NaGaTe2 [I-42d]
functional: r2SCAN meta-GGA
computed electronic band gap: 1.98 eV

MgCuGe [P4/nmm]
functional: r2SCAN meta-GGA
bulk elastic modulus: 84 GPa

Sc2Hf2ZrN5 [I4/mmm, no. 139], slab: large
functional: RPBE
remark: −0.58 eV on another face
ΔE_ads(CO) at the RPBE level: -0.81 eV

Nb2S5 [P321, no. 150]
functional: the RPA on parting layers (on PBEsol's orbitals, with r²SCAN+D4's spacing and relaxation)
ACFDT-RPA exfoliation energy E_exf: 13.7 meV Å⁻²

W3TeSe5 [P-62m, no. 189]
functional: r²SCAN+rVV10
ΔHf: -0.52 eV/atom

ordered K0.5Na0.5Sr2Ti2TaN6 [P4/nmm, no. 129]
functional: r2SCAN meta-GGA
crystal density: 5.24 g/cm^3
energy above the convex hull of competing phases: 38 meV/atom
cohesion energy: 5.63 eV/atom

Ba2MgSi2O7 [P-421m]
functional: HSE06 hybrid DFT
HSE06 minimum same-k energy spacing from the lowest conduction band to the next near the conduction band minimum (up to 5 eV): 1.05 eV

Cs12Ag5BiCuV5Te20Se4 [F222], neutral Ag vacancy, Ag-rich
functional: r²SCAN+rVV10
defect formation enthalpy ΔHf: 1.07 eV

Na2ZnSiO4 [Pc]
functional: HSE06 hybrid DFT
computed Eg (direct): 5.37 eV

BaLa3Ac2Sb2Te4 [P4/mmm]
functional: r²SCAN+rVV10
net magnetic moment μ: 0.00 μB/atom

Hf3Hg2N2 [R-3m, no. 166]
functional: r²SCANh
volume: 15.7 Å^3/atom

CuGaGeS4 [I-4, no. 82]
functional: HSE06 hybrid DFT
computed Eg (direct): 2.16 eV
computed fundamental gap including spin–orbit effects: 2.15 eV
crystal density: 3.89 g/cm^3
energy above the convex hull of competing phases: 33 meV/atom
experimental value: CuGaGeS4 (tetragonal): density 3.83 g/cm³ (directly measured density)

Sr3Rh8O16 [Pmm2, no. 25]
functional: r2SCAN meta-GGA
remark: the magnetic order is undecided
maximum local magnetic moment: 0.18 μB
saturation magnetisation μ_0M_s: 0.00 T
ferromagnetic stabilization energy relative to the lowest competing magnetic order: -1 meV per magnetic atom

Na7EuBe8SiO4(AsO4)7 (110) surface [C2, no. 5]
functional: r2SCAN meta-GGA
remark: may be polar
surface energy σ: 0.72 J/m²

ilmenite-type NiMnO3 [R-3, no. 148]
functional: HSE06 hybrid DFT
computed electronic band gap: 3.39 eV
experimental value: NiMnO3 (rhombohedral, R-3): band gap 2.2 eV (nanostructure, UV-visible absorption)

GeAs [P63/m, no. 176], In incorporated on the Ge sublattice (InGe)
functional: r²SCAN, against HSE06's band edges
In acceptor level above the valence band maximum: 0.51 eV
deepest defect level measured from the nearest band edge: 0.51 eV